Simulation summary

Compound & Symmetry & System & Theory & Remark & Result & experiment \\
\hline
TlSe-type thallium indium ditelluride & - & +2% equibiaxial strain in (110) & DFT-LDA & - & a 8.301 Å; c-axis length 7.178 Å; mass per unit volume 7.718 g/cc; mean nearest-neighbour (NN) spacing 2.982 Å; smallest first-neighbour distance of tellurium 2.809 Å; longest Te bond length in the first coordination shell 2.818 Å & unstrained TlInTe2 (tetragonal TlSe-type (B37), I4/mcm): a = 8.48, c = 7.189 Å (powder, X-ray diffraction) \\
trigonal InAg5SbO6 & P312, no. 149 & - & MACE-MPA-0 (machine-learned potential) & without LO-TO splitting & highest Γ-point phonon frequency 522 cm-1 & - \\
rhombohedral Y2OSeTe & R3m, no. 160 & - & DFT (PBE) & doubtful: it includes the strain energy of another functional's geometry & formation energy from the elements -2.16 eV/atom & - \\
monoclinic NbTaLi2O6 & C2, no. 5 & +2% axial strain in the [010] direction & DFT (PBEsol) & - & hole conductivity effective mass (directional harmonic mean) 1.469 mₑ; E(ε) − E(0) 2.165 meV per atom; axial stress under uniaxial loading (tensile positive) 3.299 GPa & - \\
monoclinic Ge3SiO8 & P2/m, no. 10 & - & DFT (PBEsol) & - & formation energy from the elements -1.99 eV/atom & - \\
Ge5SiN8 & Pm & -2% uniaxial strain along [001] & DFT (PBE) & - & theoretical bandgap 2.34 eV & - \\
vacancy-ordered double perovskite potassium hexabromoplatinate(IV) & - & (001) plane strained biaxially by +3%, remaining dimensions unchanged & SevenNet-l3i5 (machine-learned potential) & - & E(ε) − E(0) 4.688 meV per atom; average in-plane stress (tensile positive) 0.697 GPa & - \\
CaPb2Sb2 & I4/mmm & at 4 GPa & PET-OMat-S (machine-learned potential) & - & volume per atom 30.4 Å^3/atom & - \\
monoclinic SnGeTe2 & Cm, no. 8 & -1.5% equibiaxial strain in (100) & HSE06@PBE & doubtful: the step to a band edge, which was taken from another method's bands, may not hold here & theoretical bandgap 0.35 eV & - \\
trigonal LiAg2Cl2Br & P3m1, no. 156 & +1.5% equibiaxial strain in (0001) & GLLB-SC & - & theoretical minimum direct energy gap 3.641 eV & - \\
Sn3Si3N8 & Pm & +2.4% biaxial strain in the (010) plane, other dimensions held & DFT-LDA & doubtful & hole conductivity effective mass (directional harmonic mean) 2.013 mₑ & - \\
hexagonal LiCsSe2 & P63/mmc, no. 194 & - & DFT-LDA & - & hole conductivity effective mass (directional harmonic mean) 0.973 mₑ & - \\